FeAlO3 (space group R32, no. 155), at 4 GPa by DFT-PBEsol (remark: without LO-TO splitting) -> highest zone-center phonon frequency 686 cm-1
BiOBr (bismuthyl bromide) (space group Pnma, no. 62), +0.75% biaxial strain in the (001) plane by DFT-PBEsol (remark: without LO-TO splitting) -> highest zone-center phonon frequency 476 cm-1
Ga3AlP3Sb (space group Pmm2, no. 25) by PET-MAD-S 1.6 (machine-learned potential) (remark: without LO-TO splitting) -> highest zone-center phonon frequency 431 cm-1
FePtNi2 (space group Pmma, no. 51) by EAM (force field) (remark: without LO-TO splitting) -> highest zone-center phonon frequency 290 cm-1
Sn2GeSiO8 (space group Pmmm, no. 47) by MACE-MPA-0 (machine-learned potential) (remark: without LO-TO splitting) -> highest zone-center phonon frequency 855 cm-1
KLiTaNbS6 (space group R3, no. 146) by SevenNet-0+D3(BJ) (machine-learned potential) (remark: without LO-TO splitting) -> highest zone-center phonon frequency 478 cm-1
InBNP (space group P3m1, no. 156), -1.6% biaxial strain in the (0001) plane by PET-MAD-S 1.6+D3(BJ) (machine-learned potential) (remark: without LO-TO splitting) -> highest zone-center phonon frequency 909 cm-1
Ti2Pt2GeSi (space group P-4m2, no. 115), +1.5% biaxial strain in the (001) plane by DFT-PBEsol (remark: without LO-TO splitting) -> highest zone-center phonon frequency 345 cm-1
TiMnO4 (space group Pmn21, no. 31) by CHGNet 0.3.0 (machine-learned potential) (remark: not the ground state; without LO-TO splitting) -> highest zone-center phonon frequency 641 cm-1
GeSi3 (space group C2/m), at 1 GPa by DFT-r2SCAN (remark: without LO-TO splitting) -> highest zone-center phonon frequency 514 cm-1; vs measured: Si0.75Ge0.25 (diamond-type random alloy, Fd-3m): highest zone-centre phonon 502 cm⁻¹ (film, 300 K, Raman scattering)
hexagonal diamond silicon by DFT-PBE (remark: without LO-TO splitting) -> highest zone-center phonon frequency 497 cm-1; vs measured: highest zone-centre phonon 516 cm⁻¹ (4-layer polytype, powder, Raman at room temperature)
BN, sheet, +2% biaxial strain in its plane by DFT (LDA) (remark: without LO-TO splitting) -> highest zone-center phonon frequency 1287 cm-1
TiTaRuCu (space group F-43m, no. 216), at 2 GPa by MACE-MPA-0 (machine-learned potential) (remark: without LO-TO splitting) -> highest zone-center phonon frequency 217 cm-1
Sc3La (space group Fm-3m) by PET-MAD-S 1.6 (machine-learned potential) (remark: without LO-TO splitting) -> highest zone-center phonon frequency 169 cm-1
parascandolaite (potassium magnesium trifluoride) by DFT (LDA) (remark: without LO-TO splitting) -> highest zone-center phonon frequency 522 cm-1; vs measured: highest zone-centre phonon 498 cm⁻¹ (cubic perovskite, highest of three infrared-active f1u modes, infrared absorption)
vacancy-ordered double perovskite rubidium hexachlorostannate, -1.5% uniaxial strain along [110] by DFT-r2SCAN (remark: without LO-TO splitting) -> highest zone-center phonon frequency 309 cm-1; vs measured: unstrained Rb2SnCl6 (Fm-3m): highest zone-centre phonon 318.2 cm⁻¹ (single crystal, 295 K, Raman)
NbC (space group P-6m2), on the lattice of NbN by DFT-PBE (remark: without LO-TO splitting) -> highest zone-center phonon frequency 557 cm-1; vs measured: unstrained NbC (Fm-3m): zone-centre TO phonon 17 THz (zone-centre optical mode, TO and LO not distinguished)
2H-molybdenum ditelluride, at 1.5 GPa by DFT (LDA) (remark: without LO-TO splitting) -> highest zone-center phonon frequency 295 cm-1; vs measured: MoTe2 (P63/mmc) at ambient pressure: highest zone-centre phonon 290 cm⁻¹ (micro-Raman)
S (sulphur) (space group P3221, no. 154) by PBE+D3(BJ) (remark: without LO-TO splitting) -> highest zone-center phonon frequency 464 cm-1; vs measured: S (orthorhombic (rhombic), Fddd): highest zone-centre phonon 473 cm⁻¹ (polycrystal, 300 K, Raman-active Ag internal mode, Raman scattering)
Fe2CoPt (space group Pmm2) by MACE-MPA-0 (machine-learned potential) (remark: doubtful: it relaxed to a cell whose proportions differ from the given one's by over 8%; without LO-TO splitting) -> highest zone-center phonon frequency 256 cm-1
CdZnS2 (space group R3m, no. 160) by DFT-PBEsol (remark: without LO-TO splitting) -> highest zone-center phonon frequency 325 cm-1
ScTaMo4 (space group F-43m, no. 216) by PET-OMat-S (machine-learned potential) (remark: without LO-TO splitting) -> highest zone-center phonon frequency 351 cm-1
HfPbSi2N4O2 (space group P1) by SevenNet-l3i5+D3(BJ) (machine-learned potential) (remark: without LO-TO splitting) -> highest zone-center phonon frequency 956 cm-1
Al3NP2 (space group P3m1, no. 156) by DFT (LDA) (remark: without LO-TO splitting) -> highest zone-center phonon frequency 678 cm-1
EuCd2Ag3 (space group Cmmm) by SevenNet-0 (machine-learned potential) (remark: without LO-TO splitting) -> highest zone-center phonon frequency 159 cm-1
TaSbO5 (space group Pmc21, no. 26) by DFT-PBEsol (remark: without LO-TO splitting) -> highest zone-center phonon frequency 977 cm-1
NiSe (nickel(II) selenide) (space group F-43m, no. 216) by DFT-PBEsol (remark: without LO-TO splitting) -> highest zone-center phonon frequency 268 cm-1
AlSb (aluminum antimonide) (space group Pmmn, no. 59), -0.8% biaxial strain in the (100) plane by SevenNet-0 (machine-learned potential) (remark: without LO-TO splitting) -> highest zone-center phonon frequency 192 cm-1; vs measured: unstrained AlSb (F-43m): highest zone-centre phonon 319 cm⁻¹ (infrared reststrahlen reflectivity)
Cs2Pb2Br3I3 (space group Pmmm, no. 47) by DFT-PBE (remark: without LO-TO splitting) -> highest zone-center phonon frequency 108 cm-1
TiSiC2 (space group Cm, no. 8) by SevenNet-0 (machine-learned potential) (remark: without LO-TO splitting) -> highest zone-center phonon frequency 769 cm-1
Ti3NbN4 (space group Pm-3m, no. 221) by DFT-PBE (remark: without LO-TO splitting) -> highest zone-center phonon frequency 550 cm-1
Al5P2As2Sb (space group I-4m2, no. 119) by DFT-PBEsol (remark: without LO-TO splitting) -> highest zone-center phonon frequency 423 cm-1